Calculated properties

Co3PtAl4 in Im-3m, No. 229 | RPA@PBEsol (remark: doubtful: it includes the strain energy of another functional's geometry) | formation energy -0.58 eV/atom
Nb2IrGe2 in P4/mbm, No. 127 | MACE-MPA-0 (machine-learned potential) | volume 16.1 Å³/atom
TaPt6Ni2 in C2/m | MACE-MPA-0 (machine-learned potential) | lowest optical phonon at the zone centre (negative if imaginary) 63.62 cm⁻¹
MoNi7 in Fm-3m, No. 225 | DFT-LDA | magnetic moment 0.00 μB/atom
open-framework Si (Si24) in Cmcm, No. 63, -0.8% uniaxial strain along [001] | HSE06 hybrid DFT | volume 21.4 Å³/atom [measured: unstrained Si (Fd-3m): volume = 20.02 Å³/atom (300 K, diffraction)]
MnAu5 in Cmmm, No. 65 | HISS | volume 17.4 Å³/atom
PtSeO4 in Cmcm, No. 63, at 7.5 GPa | DFT (PBEsol) | volume 11.0 Å³/atom
Ti2ReIr2CoAl2 in P-4m2, No. 115 | r2SCAN meta-GGA | magnetic moment 0.06 μB/atom
Li3PSe4 in Pmn21, No. 31, -0.8% biaxial strain in the (010) plane | HSE06 hybrid DFT | computed band gap 2.92 eV
Zn2Hg3Te5 in I-4m2, on the lattice of Cd2Hg3Te5 | B3LYP | computed band gap 0.55 eV
Pb5S4Se in I4/m, No. 87 | HSE06 hybrid DFT | computed smallest direct gap 0.709 eV
Ta2WSi3C6 in P3m1, No. 156 | PET-OMat-S (machine-learned potential) (remark: without LO-TO splitting) | highest zone-center phonon 809 cm-1